First-principles data

ScTaN2 (space group R3m) by HSE06 hybrid DFT => formation energy per atom -1.7 eV atom⁻¹
ordered Mo0.5W0.5Cr5 (space group Pmma), superlattice period 2 + 2 by BEEF-vdW (remark: doubtful: it includes the strain energy of another functional's geometry) => formation energy per atom 0.1 eV atom⁻¹
Mo4IrRhCo2 (space group P4/nmm), 2 + 2 superlattice by HSE06 hybrid DFT => formation energy per atom 0.1 eV atom⁻¹
Sn2ZnCdTe4 (space group P3m1), superlattice period 2 + 2 by r²SCAN+rVV10 => formation energy per atom -0.2 eV atom⁻¹
B2 PdCu by RPA@r²SCAN => formation energy per atom -0.2 eV atom⁻¹; vs experiment: formation enthalpy -25.3 kJ/mol
ordered Ta0.5Nb0.5Mo4 (space group P4/n), superlattice period 2 + 2 by SG4 => formation energy per atom -0.1 eV atom⁻¹
delta′-niobium nitride by HSE06 hybrid DFT => formation energy per atom -1.3 eV atom⁻¹; vs experiment: NbN (phase not stated): formation enthalpy -56.2 kcal/mol, or -1.22 eV/atom (298 K)
Au2NiRhO4 (space group R-3m), superlattice period 1 + 1 by optB88-vdW (remark: doubtful: it includes the strain energy of another functional's geometry) => formation energy per atom -0.7 eV atom⁻¹
BaSr3In4As2P2 (space group I4mm), superlattice period 1 + 1 by HSE06 hybrid DFT => formation energy per atom -0.8 eV atom⁻¹
Co2Ni2In2BiSb (space group Pm), 2 + 2 superlattice by PET-OMat-S (machine-learned potential) => formation energy per atom 0.0 eV atom⁻¹
AlB2-type magnesium diboride by r2SCAN meta-GGA => formation energy per atom -0.2 eV atom⁻¹; vs experiment: formation enthalpy -51.5 kJ/mol (calorimetry)
Fe2RuRhPt2 (space group P4mm), 2 + 2 superlattice by PET-OMat-S (machine-learned potential) => formation energy per atom -0.1 eV atom⁻¹
LaYPt4Ga4 (space group P4mm), superlattice period 1 + 1 by SevenNet-0 (machine-learned potential) => formation energy per atom -1.0 eV atom⁻¹
Sc2Ag2Cu2InGa (space group P-4m2), superlattice period 3 + 3 by PET-MAD-S 1.6 (machine-learned potential) => formation energy per atom -0.3 eV atom⁻¹
SrCaAg2As2 (space group P-3m1) by DFT (PBEsol) => formation energy per atom -0.8 eV atom⁻¹
Pd2B (space group I4/mcm) by SOGGA11 => formation energy per atom -0.1 eV atom⁻¹
Cu3FeS4 (space group P-43m) by r2SCAN meta-GGA => formation energy per atom -0.4 eV atom⁻¹
MgLaGa4 (space group F-43m) by DFT (PBEsol) => formation energy per atom -0.3 eV atom⁻¹
NbSiC2 (space group Pmc21) by DFT (PBEsol) => formation energy per atom 0.1 eV atom⁻¹
IrPtAl2 (space group R-3m), superlattice period 4 + 4 by PET-MAD-S 1.6 (machine-learned potential) => formation energy per atom -1.0 eV atom⁻¹
ordered Ta0.5Nb0.5S2 (space group R3m), superlattice period 1 + 1 by DFT-LDA => formation energy per atom -1.2 eV atom⁻¹
HfTiFe3As2 (space group R3m), superlattice period 1 + 1 by vdW-DF2 (remark: doubtful: it includes the strain energy of another functional's geometry) => formation energy per atom -0.2 eV atom⁻¹
ScInTe2 (space group P-6m2), superlattice period 4 + 4 by DFT-LDA (remark: doubtful: it includes the strain energy of another functional's geometry) => formation energy per atom -0.8 eV atom⁻¹
Sr2BiBr (space group R-3m) by mBEEF (remark: doubtful: it includes the strain energy of another functional's geometry) => formation energy per atom -1.5 eV atom⁻¹
TiVB2 (space group P21/c), superlattice period 2 + 2 by LAK (remark: doubtful: it includes the strain energy of another functional's geometry) => formation energy per atom -0.9 eV atom⁻¹
MnNbCo4 (space group F-43m), 1 + 1 superlattice by OFR2 (remark: doubtful: it includes the strain energy of another functional's geometry) => formation energy per atom -0.1 eV atom⁻¹
CsGeClBr2 (space group P4mm) by DFT (PBEsol) => formation energy per atom -1.3 eV atom⁻¹
Tl2Al2P2SbAs (space group Pm), superlattice period 2 + 2 by PET-OMat-S+D3(BJ) (machine-learned potential) => formation energy per atom 0.0 eV atom⁻¹
ordered Zr0.5Ti0.5Se2 (space group C2/m) by r²SCAN+D3(BJ) => formation energy per atom -1.4 eV atom⁻¹
TaPt2Ni (space group I4/mmm) by r²SCAN+rVV10 => formation energy per atom -0.7 eV atom⁻¹
Sr2Ag2AsBi (space group P3m1) by OFR2 => formation energy per atom -0.7 eV atom⁻¹
Ba2Ca2Mg3Cd (space group Cmm2), superlattice period 2 + 2 by mBEEF (remark: doubtful: it includes the strain energy of another functional's geometry) => formation energy per atom -0.1 eV atom⁻¹